Within TASK, the (100) surface of LaSeCl (Pnma) (11.3 Å film) is found to have an ionization potential (IP) of 6.0 eV.
The (100) surface of Zr2PtGe2 (P4/mbm) (6.5 Å film) was studied in DFT-HSE06, where its ionization potential (IP) equals 3.9 eV.
Within DFT-r2SCAN, the (010) CdAs<sub>2</sub> surface (P2<sub>1</sub>/c) (8.0-Å-thick slab) is found to have an ionization potential (IP) of 4.7 eV.
the (100) Cd<sub>2</sub>SnSiAs<sub>4</sub> surface (I-4) (9.0-Å-thick slab) was studied in DFT-HSE06, where its ionization potential (IP) equals 5.1 eV.
the (110) Cs<sub>2</sub>SeCl<sub>6</sub> surface (Fm-3m) (7.3-Å-thick slab) was studied in DFT-HSE06, where its ionization potential (IP) equals 7.2 eV.
Experimentally, CsK2Sb (Fm-3m) has an ionisation energy of 2.1 eV (film). Within DFT-PBEsol, the (110) full-Heusler CsK<sub>2</sub>Sb surface (12.1-Å-thick slab) is found to have an ionization potential (IP) of 2.5 eV.
Within SCAN+rVV10, the (100) surface of Ca2PtO4 (Pbam) (14.3 Å film) is found to have an ionization potential (IP) of 4.4 eV.
Within WC, the (010) CsBr<sub>3</sub> surface (Pnma) (13.1-Å-thick slab) is found to have an ionization potential (IP) of 6.1 eV.